Computed values

formula; space group; case; theory; remark; mean atomic volume [Å3/atom]; expt.
Al2Ga5InAs8; C2; under an applied pressure of 3 GPa; SevenNet-0 (machine-learned potential); -; 23.3; -
Sc4PdPtAl2; Pmm2; -; DFT (PBEsol); -; 18.9; -
W3TaSe8; P-6m2; -; rev-vdW-DF2; -; 21.0; -
In3AlP3As; P3m1; -0.75% biaxial strain in the (0001) plane; GFN1-xTB (tight binding); -; 25.1; -
C5H5ClIN; P21/m; -; HSE06+D3; -; 14.5; volume 14.63 Å³/atom (295 K, diffraction)
alpha-SnO; P4/nmm; +2.4% uniaxial strain along [110]; DFT-LDA; -; 16.9; unstrained SnO (P4/nmm): volume 18.13 Å³/atom (296 K, diffraction)
L12 Cu3Pd; -; uniaxial strain ε = -2% along [111]; MEAM (force field); -; 12.0; unstrained Cu3Pd (Pm-3m): volume 12.56 Å³/atom (diffraction)
Zr2STe3; Pm; -; rev-vdW-DF2; -; 28.5; -
Zn2Cd3Se3Te2; R3m; under an applied pressure of 4 GPa; DFT (PBEsol); -; 21.4; -
Mg2SnSe4; Fd-3m; -0.8% biaxial strain in the (001) plane; DFT (PBEsol); -; 24.4; -
TiCuNi3Al; Amm2; -; DFT (PBEsol); -; 11.8; -
Pd12W; Im-3; -; EAM (force field); -; 15.9; -
PtNiTa; C2/m; under biaxial strain of +3% in the (001) plane; CHGNet 0.3.0 (machine-learned potential); -; 15.0; -
Sc6Ru3Rh2; Immm; -; PET-OMat-S (machine-learned potential); -; 18.0; -
ZnAg4La5; P4/mmm; -; r2SCAN meta-GGA; -; 27.5; -
Pd9Mn7; I4/mmm; under biaxial strain of +2.4% in the (110) plane; DFT (PBEsol); not the ground state; 14.8; -
Rh2SrBa3O8; P-3m1; -; DFT (PBEsol); -; 16.7; -
NiPt7; Fm-3m; uniaxial strain ε = -2% along [111]; DFT (PBEsol); -; 14.5; -
SrPtPb; P213; +1.5% biaxial strain in the (001) plane; PET-OMAD-S (machine-learned potential); -; 29.8; -
Au2CdSiTe4; I-42m; -; DFT (PBEsol); -; 30.2; -
HfTa3C3Si; R3m; -; MACE-MPA-0 (machine-learned potential); -; 13.0; -
Si5Ge6C; P3m1; uniaxial strain ε = -1.5% along [0001]; GFN1-xTB (tight binding); -; 21.4; -
Ga2Ni4FeMn; P4/mmm; -; HSE06 hybrid DFT; doubtful: it relaxed to a cell whose proportions differ from the given one's by over 8%; 12.2; -
C38H22; P21/c; under an applied pressure of 1 GPa; HSE06+D3(BJ); -; 9.5; C38H22 (P21/c) at ambient pressure: volume 10.64 Å³/atom (173 K, diffraction)